Simulation summary

crystal & space group & system & theory & remark & work function [eV] & measured \\
\hline
NiCuAl & F-43m & (110) surface, 5.9 Å film & LDA & - & 4.7 & - \\
delta-NbNi₃ & - & (100) face, 8.5 Å film & PBE & - & 4.7 & - \\
Al₂Cu & - & film with its surfaces parallel to the (110) planes, about 12 Å thick, with In for the outermost Al & PBE & - & 4.2 & - \\
AgCuAl & - & film with its surfaces parallel to the (100) planes, about 8 Å thick, with Ni for the outermost Ag & PBE & - & 4.3 & - \\
Au & - & film with its surfaces parallel to the (111) planes, about 7 Å thick, with Pd for the outermost Au & PBEsol & - & 5.4 & - \\
AlScO₃ & P3m1, No. 156 & two-dimensional structure, 2 layers & vdW-DF & doubtful & 8.8 & - \\
C49-TiSi₂ & - & (001) face, 8.9 Å film & LDA & - & 4.7 & TiSi2 (Fddd): work function 4 eV (approximate mid-value of reported values) \\
VO₂ & - & film with its surfaces parallel to the (100) planes, about 9 Å thick, with S for the outermost O & r2SCAN & - & 6.2 & - \\
AgAl₃ & - & film with its surfaces parallel to the (100) planes, about 10 Å thick ({111} on the underlying cubic axes) & LDA & - & 4.3 & - \\
Ca₂PdCd & - & film with its surfaces parallel to the (010) planes, about 8 Å thick (on the ordered crystal's own axes), with Ba for the outermost Ca & rVV10 & - & 2.7 & - \\
rutile-type RhO₂ & - & (100) face, 11.2 Å film & PBE & - & 6.4 & - \\
WC-type NbN & - & (112̄0) face, 8.9 Å film & LDA & - & 4.4 & NbN (phase not stated): work function 3.92 eV \\
TaWGe₂Si₂ & - & film with its surfaces parallel to the (100) planes, about 8 Å thick (on the ordered crystal's own axes), with Pt for the outermost Ge & r²SCAN+SOC & - & 4.8 & - \\
Pt2GeSi & - & (100) film, about 8 Å thick ({110} on the underlying tetragonal axes), with Ta for the outermost Ge & PW91 & - & 4.7 & - \\
Nb & - & (111) face, 6.6 Å film & LDA & - & 3.9 & work function 4.08 eV ((111) face) \\
VSi₂ & Fddd, No. 70 & (001) face, 6.2 Å film & LDA & - & 4.4 & VSi2 (P6222): work function 3.2 eV (298 K) \\
Pb₃SSe₂ & Immm, No. 71 & (100) face, 6.4 Å film & PBEsol & - & 4.4 & - \\
MnCoS₂ & R3̄m, No. 166 & (112̄0) face, 5.3 Å film & LDA & - & 4.9 & - \\
TiCrC₂ & R3̄m, No. 166 & (101̄0) face, 3.4 Å film & PBE & doubtful & 4.0 & - \\
AuCuGe₂ & P3̄m1, No. 164 & (101̄0) face, 13.7 Å film & PBEsol & - & 4.6 & - \\
ordered W₀.₅Mo₀.₅S₁.₅Se₀.₅ & - & substitutional scandium impurity at the molybdenum site (Sc_Mo) in a sheet, 16.7% Sc & PBEsol & doubtful & 5.7 & - \\
anti-CdI2-type CTa₂ & - & (112̄0) face, 7.7 Å film & PBE & - & 3.6 & - \\
ReCrO₆ & - & two-dimensional structure & RPBE & doubtful & 6.4 & - \\
PdZnAl₄ & R3̄m, No. 166 & (112̄0) face, 8.3 Å film & r2SCAN & - & 4.5 & - \\
hexagonal Na₃Bi & P6₃/mmc, No. 194 & (101̄0) face, 14.0 Å film & PBEsol & - & 3.2 & - \\
WSn₂ & P6₂22, No. 180 & (0001) face, 5.0 Å film & PBEsol & - & 4.3 & - \\
LiPd₂Sn & Fm3̄m, No. 225 & (110) face, 6.7 Å film & r2SCAN & - & 4.1 & - \\
NbWS₂Se₂ & - & neutral antisite selenium on the sulfur sublattice (Se_S) (next to 1 Nb and 2 W) in a sheet, 36-atom cell & r2SCAN & doubtful & 5.8 & - \\
WNbO₄ & Cmmm, No. 65 & (010) face, 7.0 Å film & PBE & - & 5.4 & - \\
MoTe2 & - & sheet & PBE & - & 4.5 & - \\
FeCu3 & P4/mmm & (110) surface, 5.4 Å film & PBE & - & 4.5 & - \\
TiGeSi & C2/c, No. 15 & (001) face, 4.3 Å film & PBEsol & - & 4.0 & - \\